DFT results

At the PBE level, trigonal ordered InAs0.5Sb0.5 in P3m1 shows an atomic volume of 33 Å^3/atom.
At the PBEsol level, hexagonal GeTe in P6_3/mmc (remark: doubtful) shows a density of states within about 0.2 eV of the Fermi energy of 0.128 states/eV per atom.
According to WC, trigonal magnesium cadmium zinc telluride MgCdZnTe3(11-20) surface in P3m1 (6.8 Å slab) (remark: doubtful: it includes the strain energy of another functional's geometry) has a γ_surf of 0.3 J/m^2.
At the LDA level, orthorhombic scandium niobium silicide ScNbSi4(010) surface in Amm2 (3.6 Å slab) shows a work function φ of 4.5 eV.
At the SCAN level, the H(i)^0 defect in tetragonal magnesium aluminum niobium oxide Mg4AlNbO8 in I-4 (28-atom supercell, referenced to the pure elements) (remark: doubtful: it includes the strain energy of another functional's geometry) shows a defect formation energy of 1.5 eV.
According to WC, tetragonal WSi2(110) surface (11.3 Å slab) has a density of states within about 0.2 eV of the Fermi energy of 0.470 states/eV per atom.
At the PBEsol level, the (100) surface of Ag2CeYSe4 in C2/m (18.5 Å film) shows a nearest-neighbor distance averaged over all atoms of 2.737 Å, a distance between the top and bottom atomic planes of the slab of 16.62 Å and a minimum distance between any two atoms of 2.534 Å.
At the r2SCAN level, the v(Ga)^0 defect (site 1 of 3) in monoclinic ordered Ga0.5Al0.5Sb in Pm (24-atom supercell) shows a mean outward relaxation of the nearest neighbours around the defect of -0.161 Å and a maximum change in position of a host atom of 0.188 Å.
According to optB88-vdW, the (100) surface of α-ZrSi in Pnma (3.5 Å film) has a γ_surf of 2.4 J/m^2.
According to PBEsol, cubic ReSTe(001) surface in F-43m (5.0 Å slab) has a γ_surf of 0.7 J/m^2.
At the PET-OMat-S (machine-learned potential) level, the Ge(Al) defect in orthorhombic lanthanum aluminum oxide LaAlO3 in Imma (1 of 8 replaced) shows an energy of substitution of 4.6 eV.
At the PBE+D3(BJ) level, a two-dimensional structure of monoclinic ordered W0.5Mo0.5Se1.75Te0.25 in Pm (number of layers: 1) shows a nearest-neighbor distance averaged over all atoms of 2.545 Å, an out-of-plane distance between the outermost atoms of 3.634 Å, a lattice parameter along the a axis of 3.308 Å and a b-axis lattice constant of 11.45 Å.
According to WC, hexagonal manganese boride MnB2 in P6/mmm has a density of states within about 0.4 eV of the Fermi energy of 0.258 states/eV per atom and a maximum spin magnetic moment on a single atom of 2.124 μ_B. Measurements on MnB2 (P6/mmm) find an ordered moment of 2.6 μB (powder, for Mn, neutron diffraction).
At the PBEsol level, a neutral Pt vacancy (next to 3 In and 6 Y) in YPtIn in P31m (27-atom cell) shows a density of states within about 0.4 eV of the Fermi energy of 0.629 states/eV per atom.
At the PBEsol level, orthorhombic IrSi(100) surface (8.3 Å slab) shows a nearest-neighbor distance averaged over all atoms of 2.384 Å, a distance between the top and bottom atomic planes of the slab of 7.277 Å and a minimum distance between any two atoms of 2.357 Å.
According to PBEsol, orthorhombic SnSi2Ge3(010) surface in Imm2 (6.1 Å thick hydrogen-passivated film) has an IP of 4.3 eV.
At the MS2 level, L12 LiAu3(111) surface (4.6 Å slab) shows a computed energy band gap of 0.0 eV.
According to vdW-DF-cx, a two-dimensional structure of monoclinic ordered Sn0.5Ge0.5Se2 in P2/m (number of layers: 1) has a conduction band minimum below the vacuum level of 5.7 eV.
According to PET-OMat-S+D3(BJ) (machine-learned potential), I substituting for S in Sn3SSe5 in P3m1 (1 in 4) has an energy of substitution of 0.0 eV.
At the HSE06 level, a neutral As-on-In antisite in InAs in P3m1 (36-atom cell) shows a net spin magnetization integrated over the cell of 0.000 μ_B and a maximum spin magnetic moment on a single atom of 0.000 μ_B.
According to PBE, pyrite-type HAlO2(001) surface (7.1 Å slab) has a conduction band minimum below the vacuum level of 2.8 eV.
At the PBEsol level, tetragonal ordered Ta0.5Nb0.5Se4 in P422 shows an atomic volume of 22 Å^3/atom.
According to PBEsol, hexagonal close-packed Tc(10-10) surface (7.1 Å slab) has a work function φ of 4.6 eV. When Tc (P63/mmc) is measured, the work function is 4.88 eV (polycrystal).
At the optB88-vdW level, FeB-type HfSi shows a density of states within about 0.2 eV of the Fermi energy of 0.202 states/eV per atom.
At the LDA level, the As(S) defect (site 1 of 3) in trigonal ordered MoS1.5Se0.5 in P3m1 (1 of 12 replaced) (remark: doubtful: it includes the strain energy of another functional's geometry) shows an energy of substitution of 1.9 eV.
At the PBEsol level, hexagonal SrZn2Cu3 intermetallic in P6/mmm shows a formation energy of -0.1 eV/atom.
At the optB88-vdW level, Cd2Zn2Se3Te in Pmm2 shows a computed widest band gap in the vicinity of the Fermi level of 0.261 eV and a computed occupied-unoccupied gap of 0.261 eV.
At the r2SCAN level, the v(Th)^0 defect (6-fold site) in tetragonal Th3Al2 intermetallic in P4/mbm (30-atom supercell) shows a density of states within about 0.4 eV of the Fermi energy of 1.082 states/eV per atom.
At the PBE level, the (110) surface of Pb2SSe in P4/mmm (6.1 Å film) shows a γ_surf of 0.1 J/m^2.
At the PBEsol level, rhombohedral cobalt nickel silicide CoNiSi4 in R-3m shows a lattice parameter along the a axis of 3.771 Å and a c-axis length of 18.49 Å.
At the PBE level, cubic ordered K0.5Na0.5ZnF3 in Fm-3m shows a density ρ of 3.707 g/cm³, a nearest-neighbor distance averaged over all atoms of 2.218 Å, a lattice parameter along the a axis of 8.193 Å, a mean K–neighbor distance (12 nearest neighbors) of 2.897 Å and a mean Na–neighbor distance (12 nearest neighbors) of 2.897 Å.
At the PBE level, a neutral Si vacancy in B20 NiSi in P213 (32-atom cell, Si-rich) shows a defect formation energy of -0.5 eV.